Calculated properties

Calculations on NiAs-type PtSb (-2% (11-20) biaxial strain) with PET-OMAD-S (machine-learned potential) yield a lowest Γ-point phonon frequency excluding acoustic modes (imaginary reported as negative) of 40.33 cm-1.

Calculations on a two-dimensional (2D) nanosheet of H2FeO2 with MACE-MPA-0 (machine-learned potential) (remark: without LO-TO splitting) yield a highest-frequency Γ mode without LO–TO splitting of 3794 cm-1.

Calculations on GaSnC2 (R-3m, #166) (pressure: 7.5 GPa) with r2SCAN meta-GGA yield a density of states within about 0.2 eV of the Fermi energy of 0.417 states/eV per atom and a ⟨v_F⟩ of 6.574 10⁵ m/s.

With rev-vdW-DF2, we obtain for YAlB2N4 (P3m1) a ΔH_f of -0.44 eV atom⁻¹.

When SnO2 (phase not stated) is measured, the band gap is 3.5 eV (approximate value, undoped n-type). Calculations on tin(IV) oxide (P6_3mc, #186) with GW (G₀W₀@PBE) yield a calculated bandgap energy of 2.85 eV.

With PBE+D3(BJ), we obtain for Al3PAs2 (I-4m2, #119) an atomic volume of 22.0 Å³ per atom.

With r2SCAN+D3(BJ), we obtain for Bi5SbSe4Te5 (P3m1) an atomic volume of 31.8 Å³ per atom.

Calculations on SrFe2P4O14 (P-1, #2) with DFT (PBEsol) (remark: not the ground state) yield a magnetization M of 0.48 μ_B/atom.

Calculations on a sheet of FeSe (+3% biaxial strain in its plane) with PET-OMat-S (machine-learned potential) yield an E_strain of 10.87 meV atom⁻¹ and an average in-plane stress σ_2D (+ tensile, − compressive) of 1.607 N/m.

Calculations on Pb2ZrNbO6 (R3m, #160) with SevenNet-l3i5 (machine-learned potential) yield an atomic volume of 14.6 Å³ per atom.

Calculations on TiNb4VN6 (Pmm2, #25) (pressure: 8 GPa) with PET-OMAD-S (machine-learned potential) yield an atomic volume of 9.8 Å³ per atom.

Calculations on TaVWC3 (Imm2) with MACE-MPA-0 (machine-learned potential) yield an atomic volume of 10.3 Å³ per atom.

In the lab, ZnTe (P63mc) shows a band gap of 2.3 eV (nanostructure, micro-photoluminescence of single nanowires at room temperature). Calculations on wurtzite zinc telluride (P6_3mc, #186) with HSE06@PBE yield a calculated E_g^dir of 1.938 eV.

Experimentally, unstrained Ge2Sb2Te5 (phase not stated) has a density of 6.15 g/cm³ (approximate). Calculations on GST225 (Cm, #8) (+2.4% strain applied along the [001] axis) with DFT (PBEsol) yield a unit-cell parameter a of 13.57 Å, a unit-cell edge length b of 6.009 Å, a c lattice constant of 9.663 Å, a D_calc of 6.232 g/cc, a mean nearest-neighbour (NN) spacing of 2.853 Å and a minimum first-shell coordination distance d_min of Te of 2.738 Å.

With SevenNet-0 (machine-learned potential), we obtain for La3AlO6 (P3m1, #156) a ΔH_f of -3.06 eV atom⁻¹.

Calculations on Cr2BiBr2I (Pmm2, #25) with DFT-LDA yield a density of states within about 0.2 eV of the Fermi energy of 0.501 states/eV per atom, a spin polarisation of the electronic states near the Fermi level of 83.09 % and a highest spin magnetic moment among all atomic sites of 3.149 μ_B.

Calculations on L12 Fe3Pt (Pm-3m, #221) with DFT (PBE) yield a ΔH_f of -0.07 eV atom⁻¹.

Calculations on Si4CGe3 (Amm2) with TPSS (remark: doubtful: it includes the strain energy of another functional's geometry) yield a ΔH_f of 0.24 eV atom⁻¹.

Calculations on HfZr2TiSi4 (Pm, #6) (+3% (001) biaxial strain) with DFT (PBE) yield an atomic volume of 17.6 Å³ per atom.

Calculations on Cs2CdPbI6 (Fm-3m, #225) with DFT (PBEsol) yield a conduction-band effective mass of 0.20 m_e.

Calculations on ZrSi2O6 (C222, #21) with r2SCAN meta-GGA (remark: doubtful) yield a hole effective mass (harmonic mean over directions) of 1.951 m_e.

Calculations on CaPbTe2 (P4/mmm, #123) with DFT (PBE) (remark: doubtful) yield an average high-frequency dielectric constant of 15.53 and a static refractive index n(0) averaged over directions of 3.941.

With DFT (PBE), we obtain for a sheet of ZrTi2SnS8 (+2% biaxial strain in its plane) a calculated bandgap energy of 0.52 eV.

With DFT (PBEsol), we obtain for Ta6CN5 (P2/m, #10) a density of states within about 0.4 eV of the Fermi energy of 0.377 states/eV per atom.